Formula, Space group, Case, Theory, Remark, Result, observed
GeSiB6, Imma, (010) surface, r2SCAN meta-GGA, -, γ_surf 2.0 J m⁻², -
C₂HfTi, #166, -, r2SCAN meta-GGA, -, bulk resistivity at room temperature 14 uOhm cm, -
NbO₄V, #109, -, r2SCAN+U+rVV10, -, V/N 11 Å³ per atom, -
B₈Ta₃, #69, -, r2SCAN meta-GGA, -, net magnetic moment μ 0.0 μB per atom, -
Fe₁₆MnSi₈Ti₇, #160, -, r2SCAN meta-GGA, -, bulk modulus B 249 GPa, -
La2Sn2O7, Fd-3m, (211) surface, r2SCAN meta-GGA, may be polar, γ_surf 1.8 J m⁻², -
CrF2, Pnma, -, r2SCAN+U, -, net magnetic moment μ 1.3 μB per atom, -
CaCo₄Hf₄PtSb₆Ti, #156, -, r2SCAN meta-GGA, -, net magnetic moment μ 0.0 μB per atom, -
BrI₂Li₂Rb, #44, -, r2SCAN+rVV10, -, enthalpy of formation -1.6 eV/atom, -
cubic Gd₂O₃, -, -, HSE06 hybrid DFT, -, calculated Eg (direct) 5.18 eV, "Gd2O3 (C2/m): optical gap = 5.1 eV (roughly, at an unstated temperature, by electron energy-loss spectroscopy, on a thinned polycrystal)"
La3Ni2C2, I-4m2, -, r2SCAN meta-GGA, -, net magnetic moment μ 0.0 μB per atom, -
AsGaGe₂Ni₄Zr₄, #160, "(11-20) face, non-spin-polarized", r2SCAN meta-GGA, -, γ_surf 2.0 J m⁻², -
As₂Te₂W, #156, start: r²SCAN, GW (G0W0@r2SCAN), -, calculated band gap Eg 1.1 eV, -
Nb4As3N, P63/mmc, (10-17) surface, r2SCAN meta-GGA, -, γ_surf 1.7 J m⁻², -
Ca₂IrLaSr, #63, -, r2SCAN meta-GGA, -, avg. imaginary dielectric constant from band-to-band transitions (800–2500 nm) 31.1; average C_abs/V of a small sphere in water (λ = 700–1350 nm) 7.5 μm² per μm³; average C_abs/V of a small sphere in water (λ = 400–700 nm) 37.6 μm² per μm³, -
Be₁₃Cu₂Te₁₄, #17, -, r2SCAN+rVV10, -, net magnetic moment μ 0.0 μB per atom, -
Fe₈Sn, #148, -, DFT (PBEsol), -, "electrical resistivity due to phonon scattering at 300 K along the least resistive direction 14.20 uOhm cm; average transport spin polarization P (phonon scattering only) 84 %; abs(mean current spin polarization), e–ph scattering only 84 %; maximum current spin polarization in any direction (electron–phonon scattering only) 85 %", -
MgGaTeI2, R3m, -, r2SCAN+rVV10, -, V/N 33 Å³ per atom, -
MoO₆Zn₃, #146, -, "r2SCAN+U, at 0 K, by one route", -, spontaneous electric polarisation (Ps) 89.3 μC/cm², -
HfO₈Sn₃, #47, temperature: 300, r2SCAN meta-GGA, -, c-axis lattice thermal conductivity at 300 K from the Boltzmann transport equation with r2SCAN 44.30 W/mK, -
ZrNbC2, P4/nmm, -, "phonons alone in PBEsol, at 300 K", -, electronic mean free path ℓ at T = 300 K 3.8 nm, -
B₄K₆Nb₃O₂₄Ta₃, #189, -, "HSE06, on the structure from r2SCAN", -, electronic contribution to the relative permittivity at the HSE06 level 3.79, -
CdIn₁₆Mn₇O₃₂, #8, -, r2SCAN+U, -, V/N 13 Å³ per atom, -
Al₄NiZn, #123, "(102) face, non-spin-polarized", r2SCAN meta-GGA, -, E_vac − EF 4.2 eV, -
BrClCsInO₃Te, #2, temperature: 300, r2SCAN meta-GGA, -, "κL along the highest-κ direction at 300 K (r2SCAN, BTE) 0.71 W/mK; isotopically pure average lattice thermal conductivity at 300 K (r2SCAN, BTE) 0.50 W/mK; four-phonon scattering rate of heat-carrying phonons normalized to their total rate at 300 K (Boltzmann equation, r2SCAN functional) 19.9 %; thermal-conductivity-weighted median phonon mean free path at 300 K from r2SCAN BTE calculations 4.9 nm; BTE-calculated LTC along the a axis at 300 K using r2SCAN 0.46 W/mK; κph(300 K) parallel to b from the Peierls–Boltzmann equation at the r²SCAN level 0.69 W/mK", -
vaterite LuBO3, C2/c, -, PBE0, without LO-TO splitting, top zone-centre optical mode 1240 cm^-1, -
BiO₈TlW₂, #82, -, r2SCAN+rVV10, -, V/N 15 Å³ per atom, -
AlFeN₄Pr₂, #11, "double counting: following, bands: pbesol, kelvin: 600, wavelength: 633", PBEsol+DMFT at 600 K with no U on the anions, "as a metal, which may be false; 4f levels left out", energy gap of the paramagnetic state in the DFT+DMFT calculation of optical properties 0.0 eV; DMFT reflectance at 633 nm 27 %; α_DMFT(λ = 633 nm) 10.0 per μm; ∫σ_DMFT(ω)dω/∫σ_band(ω)dω for ħω below 0.5 eV 6 %; solar absorptance αs of the smooth metallic surface (DMFT) 73 %; visible light transmittance of a 10 nm metal film (DMFT) 61 %, -
Na6Cd9TiSn2O18, C2, -, HSE06 hybrid DFT, -, calculated band gap Eg 2.3 eV, -
Bi₂S₃, #166, -, r2SCAN+rVV10, -, net magnetic moment μ 0.0 μB per atom, -
Au3InO6, C2/m, -, HSE06 hybrid DFT, -, calculated Eg (direct) 2.69 eV, -
In₇O₁₂Sn, #148, -, "phonons alone in PBEsol, at 300 K", -, electronic mean free path ℓ at T = 300 K 52.8 nm, -